Simulation summary

PtSnTe4 in C2/m
functional: PBEsol
cell volume per atom: 27.3 A^3/atom

Sb2Te3 in Immm
functional: PBEsol
density of states within about 0.4 eV of the Fermi energy: 0.619 states/eV per atom

Fe4B3(001) surface in C2/c, 11.2 Å film
functional: r²SCAN
density of states within about 0.2 eV of the Fermi energy: 0.465 states/eV per atom
spin polarisation near the Fermi level: -15.14 %
largest on-site spin moment: 2.764 μ_B

Ti2N2O(010) surface in Cmc21, 9.0 Å film
functional: PBEsol
VBM depth below vacuum: 4.72 eV

LiBGeO4 in I-4, (100) surface, 9.1 Å film
functional: HSE06@PBE
theoretical bandgap energy: 5.07 eV

AlN, (10-10) film, about 14 Å thick
functional: PW91
theoretical bandgap energy: 2.70 eV

W3O8 in Cmmm
functional: r²SCAN
density of states within about 0.4 eV of the Fermi energy: 0.321 states/eV per atom

V2W2ScHf in Imm2
functional: PET-MAD-S 1.6 (machine-learned potential)
cell volume per atom: 17.4 A^3/atom

GaB5As6 in Pmm2
functional: r²SCAN
length of lattice vector a: 3.471 Å
lattice parameter b: 10.51 Å
lattice constant c: 4.941 Å

Ga6NbTa in C2/m
functional: PBE
density of states within about 0.4 eV of the Fermi energy: 0.224 states/eV per atom

Pt6Si3Ge in C2/m
functional: MACE-MPA-0 (machine-learned potential)
bulk elastic modulus: 195 GPa

ZnMg3Cd2O6 in P1
functional: MACE-MPA-0 (machine-learned potential)
shear sound speed (polycrystalline): 2.599 km/s
θD from elastic constants: 363.6 K

beta-magnesium dichloride in P-3m1
functional: LDA
cell volume per atom: 20.8 A^3/atom
measured: volume 22.68 Å³/atom (diffraction)

Zr4HfC2N3 in Cm, B-for-C substitution (site 1 of 2), 1 in 6
functional: PBEsol
remark: doubtful: the average over energy may be far from the value at the Fermi level itself, and can even change the other way
density of states within about 0.4 eV of the Fermi energy: 0.255 states/eV per atom

thortveitite (Sc2Si2O7) in C2/m, Ti substituting for Sc, 1 in 6
functional: PBE
theoretical width of the largest electronic gap close to EF: 3.350 eV
theoretical E_gap (HOMO-LUMO): 0.459 eV

In2AlGaTe4 in P3m1
functional: HSE06
theoretical bandgap energy: 1.05 eV